DFT results

formula; symmetry; system; method; remark; computed Eg^dir [eV]; experiment
Ga6P4SbAs; Cm, no. 8; -; HSE06@PBE; -; 1.528; -
KAgTe; P4/nmm, no. 129; uniaxial strain ε = +1.5% along [100]; SCAN; -; 1.133; -
barium orthoplumbate; Pbam, no. 55; -; PBE0@PBE; -; 3.549; -
ZnTe; F-43m; -; PBEsol; -; 1.264; band gap = 2.2 eV (sphalerite)
ottemannite tin sesquisulfide; -; biaxially strained by +3% in the (010) plane; LDA; -; 0.742; -
In2AlN3; P3m1, no. 156; biaxially strained by +2% in the (10-10) plane; WC; doubtful: the gap is so narrow that the bands may be crossed or inverted; 0.076; -
Li2NbBiO6; R3, no. 146; uniaxial strain ε = -0.8% along [1-100]; PBEsol; -; 1.634; -
ScBiO2Se; I4mm, no. 107; -; GW (G0W0 from PBE); -; 2.657; -
ordered CdSe0.375Te0.625; Pm, no. 6; uniaxial strain ε = -1.2% along [010]; HSE03; -; 0.903; -
ordered SrHf0.5Zr0.5O3; P4/mmm, no. 123; under 6 GPa pressure; HSE06@PBE; -; 5.522; -
carbon; Fd-3m, no. 227; biaxially strained by -2% in the (001) plane; r2SCAN; -; 5.700; unstrained C (diamond, Fd-3m): smallest direct gap = 7.3 eV
Sn2AlTaO6; P4/mmm, no. 123; -; revPBE; -; 1.349; -
B1 calcium selenide; -; uniaxial [111] strain of +2.4%, laterally clamped; GW (G0W0 from PBE); -; 4.604; unstrained CaSe (Fm-3m): smallest direct gap = 4.9 eV
Ba2SnTiO6; R-3m; on the lattice of Pb2SnTiO6; GW (G0W0 from PBEsol); -; 4.574; -
AlB7N8; Cm; -; LDA; -; 1.995; -
K6NBr3; Fm-3m, no. 225; -; r2SCAN+D3(BJ); doubtful: the gap is so narrow that the bands may be crossed or inverted; 0.062; -